DFT results

Q: What does HSE06 hybrid DFT give for Ag substituting for Cu in Nb5Cu4Si4 (I4/m) (1 in 12)?
A: The electronic DOS in a window of about ±0.4 eV centered on the Fermi energy is 0.253 states/eV per atom.

Experiment gives Ca2ZnN2 (I4/mmm) a band gap of 1.6 eV (crystalline Ca2ZnN2, powder).
Q: What does DFT (PBEsol) give for Ca<sub>2</sub>ZnN<sub>2</sub> (I4/mmm)?
A: The calculated maximum bandgap in the neighbourhood of the Fermi energy is 0.664 eV and the calculated E<sub>gap</sub> (HOMO-LUMO) is 0.664 eV.

Task: estimate the r2SCAN meta-GGA result for the Se<sub>i</sub><sup>×</sup> defect in ordered PbS<sub>0.625</sub>Se<sub>0.375</sub> (Pmm2) (32-atom cell).
Answer: displacement d<sub>max</sub> of the most displaced host atom 1.122 Å

Task: estimate the WC result for TiTaRuCo (Pmmm).
Answer: electronic DOS in a window of about ±0.4 eV centered on the Fermi energy 0.831 states/eV per atom, spin polarization P close to the Fermi level 13.30 % and max. atomic spin moment m<sub>s</sub> 1.268 μ_B

Task: estimate the r2SCAN meta-GGA result for MgYIr<sub>4</sub> (F-43m).
Answer: electronic DOS in a window of about ±0.4 eV centered on the Fermi energy 0.767 states/eV per atom

Q: What does r2SCAN+SOC give for a neutral Al vacancy (next to 4 Al, 4 Pt and 4 Ti) in Ti2PtAl3 (Cmmm) (36-atom cell)?
A: The electronic DOS in a window of about ±0.4 eV centered on the Fermi energy is 0.609 states/eV per atom.

Task: estimate the PET-MAD-S 1.6 (machine-learned potential) result for CaCdZnNAs (P2<sub>1</sub>/m) (remark: doubtful: the cell and its end members may not have kept one structure).
Answer: E<sub>mix</sub> (ref. Ca<sub>2</sub>ZnNAs and Cd<sub>2</sub>ZnNAs, both P21/m) -57.43 meV/atom

Task: estimate the HSE06 hybrid DFT result for the (010) α-BaCu<sub>2</sub>Se<sub>2</sub> surface (8.3 Å film).
Answer: surface formation energy 0.51 J/m^2

As measured, undoped ZnSiP2 (chalcopyrite, I-42d) has a band gap of 2.15 eV (single crystal, 77 K, pseudodirect, lowest of three valence bands, polarized optical absorption).
Q: What does DD-RSH-CAM give for Pb substituting for Si in chalcopyrite ZnSiP2 (I-42d) (1 in 8)?
A: The calculated maximum bandgap in the neighbourhood of the Fermi energy is 1.859 eV and the calculated E<sub>gap</sub> (HOMO-LUMO) is 1.859 eV.

Q: What does r2SCAN meta-GGA give for Ti<sub>3</sub>Pb (Cmcm)?
A: The a-axis lattice constant is 5.800 Å, the lattice constant b is 10.60 Å, the cell parameter along the c axis is 4.785 Å, the density is 7.922 g/cm^3, the mean NN distance is 2.826 Å and the average bond length from Pb to its 12 closest atoms is 2.980 Å.

Task: estimate the DFT (PBEsol) result for the O<sub>N</sub> defect in orthorhombic KCN (Pmmn) (1 in 8).
Answer: net μ<sub>spin</sub> per cell 1 μ_B and max. atomic spin moment m<sub>s</sub> 0.172 μ_B

Task: estimate the HLE17 result for GdTlSe<sub>2</sub> (R-3m) (remark: doubtful).
Answer: max. atomic spin moment m<sub>s</sub> 6.544 μ_B

Q: What does r2SCAN meta-GGA give for the (11-20) Ru<sub>3</sub>Co<sub>2</sub>Ni surface (P3m1) (7.9 Å film)?
A: The magnetic moment is 0.97 μB/atom.

Task: estimate the r2SCAN meta-GGA result for a neutral Al vacancy in BaMgZn2Al2 (P-3m1) (24-atom cell, from the pure elements) (remark: doubtful).
Answer: defect formation energy 0.74 eV

Q: What does r2SCAN meta-GGA give for the (100) SrAg<sub>2</sub>GeSi surface (I4mm) (4.4 Å film)?
A: The surface formation energy is 0.98 J/m^2.

Task: estimate the BEEF-vdW result for a (11-20) thin film of TiRhGe (about 9 Å thick (on the ordered crystal's own axes)).
Answer: electronic DOS in a window of about ±0.2 eV centered on the Fermi energy 0.837 states/eV per atom

Q: What does HSE06 hybrid DFT give for KCdN<sub>3</sub>O<sub>6</sub> (R3)?
A: The calculated maximum bandgap in the neighbourhood of the Fermi energy is 4.220 eV and the calculated E<sub>gap</sub> (HOMO-LUMO) is 4.220 eV.

Q: What does HSE06 hybrid DFT give for the V<sub>I</sub><sup>×</sup> defect (next to 2 Ge) in Cs<sub>2</sub>GeI<sub>4</sub> (I4/mmm) (35-atom cell) (remark: doubtful)?
A: The net μ<sub>spin</sub> per cell is 1 μ_B.

Q: What does DFT (PBEsol) give for a neutral Ti vacancy (next to 8 Ti) in Ti3In (Fm-3m) (32-atom cell)?
A: The electronic DOS in a window of about ±0.4 eV centered on the Fermi energy is 1.405 states/eV per atom, the spin polarization P close to the Fermi level is -10.02 %, the net μ<sub>spin</sub> per cell is 9.403 μ_B and the max. atomic spin moment m<sub>s</sub> is 1.251 μ_B.

Task: estimate the DFT (PBEsol) result for ThRuSi3 (I4mm).
Answer: mean atomic volume 17.3 Å³ per atom

Task: estimate the vdW-DF-cx result for the (001) Sc<sub>6</sub>Ru<sub>5</sub>Co surface (Immm) (13.4 Å film).
Answer: electron work function 3.85 eV

Task: estimate the mBEEF result for Sc2SbS (R3m) (remark: doubtful: it includes the strain energy of another functional's geometry).
Answer: formation enthalpy -1.41 eV atom⁻¹

Task: estimate the HSE06 hybrid DFT result for a neutral O vacancy (site 2 of 4) in Ti3GeO8 (P2) (24-atom cell).
Answer: calculated maximum bandgap in the neighbourhood of the Fermi energy 2.501 eV and calculated E<sub>gap</sub> (HOMO-LUMO) 2.501 eV

Task: estimate the DFT-LDA result for the V<sub>La</sub><sup>×</sup> defect in La<sub>3</sub>AlO (Pm-3m) (40-atom cell, from the pure elements) (remark: doubtful: it includes the strain energy of another functional's geometry).
Answer: defect formation energy 2.16 eV

Q: What does HSE06 hybrid DFT give for Sr substituting for Ti (site 2 of 2) in D024 TiPt3 (P63/mmc) (1 in 12)?
A: The ΔE<sub>sub</sub> is 2.36 eV.

Task: estimate the DFT (PBEsol) result for a (001) thin film of InVO<sub>4</sub> (about 7 Å thick, with S for the outermost O) (remark: doubtful).
Answer: max. atomic spin moment m<sub>s</sub> 0.746 μ_B

Q: What does HSEsol give for a (111) thin film of SrTl<sub>3</sub> (about 8 Å thick) (remark: doubtful: the k-mesh, or the interpolation on it, may be too coarse)?
A: The electronic DOS in a window of about ±0.2 eV centered on the Fermi energy is 0.606 states/eV per atom.

Task: estimate the r2SCAN meta-GGA result for La<sub>2</sub>PdCuGe<sub>2</sub> (P-6m2).
Answer: electronic DOS in a window of about ±0.2 eV centered on the Fermi energy 0.486 states/eV per atom

Q: What does WC give for the Cr<sub>Ca</sub><sup>×</sup> defect in Ca<sub>2</sub>CrTaO<sub>6</sub> (C2/m) (40-atom cell) (remark: not the ground state)?
A: The calculated maximum bandgap in the neighbourhood of the Fermi energy is 0.740 eV and the calculated E<sub>gap</sub> (HOMO-LUMO) is 0.740 eV.

Q: What does WC give for the P<sub>i</sub><sup>×</sup> defect in InGa<sub>6</sub>P<sub>7</sub> (Imm2) (28-atom cell, from the pure elements) (remark: doubtful: it includes the strain energy of another functional's geometry)?
A: The defect formation energy is 3.21 eV.

Task: estimate the OFR2 result for Zr3Ti5PN7 (P1) (close pair) (remark: doubtful: it includes the strain energy of another functional's geometry).
Answer: defect pairing energy (negative when pairing is favourable) -0.497 eV

Q: What does SCAN give for the Sb<sub>W</sub> defect (site 2 of 3) in V<sub>2</sub>W<sub>3</sub>N<sub>5</sub> (Cm) (1 in 9)?
A: The electronic DOS in a window of about ±0.4 eV centered on the Fermi energy is 0.237 states/eV per atom.